DFT results

| formula | symmetry | functional | average volume per atom [Å^3/atom] | measured |
|---|---|---|---|---|
| Cu4S3Br | Pmn21 | r2SCAN meta-GGA | 18.6 | - |
| RbLi2FeO3 | Cmcm | r2SCAN+U | 12.7 | - |
| Ag1 F6 Ti1 | P-1 | r2SCAN+U+rVV10 | 13.2 | volume 14.10 Å³/atom (diffraction) |
| Co1 Ni1 | Fd-3m | r2SCAN meta-GGA | 10.6 | - |
| Co2CuGe2 | P3m1 | r2SCAN meta-GGA | 13.0 | - |
| Mn1 Ni4 Y1 | F-43m | r2SCAN meta-GGA | 13.6 | - |
| Sc4FeAl3 | P4/mmm | r2SCAN meta-GGA | 18.6 | - |
| C2 Ca3 F5 La1 N4 | Cm | HSE06 hybrid DFT | 13.1 | - |
| Mn2 O8 V3 | C2/m | HSE06 hybrid DFT | 10.9 | - |
| defect chalcopyrite zinc indium telluride | - | HSE06+D3 | 31.9 | - |
| Mg2InSbN4 | Pmn21 | r2SCAN meta-GGA | 13.9 | - |
| H5 Na1 O6 P2 | Cc | r2SCAN meta-GGA | 10.2 | - |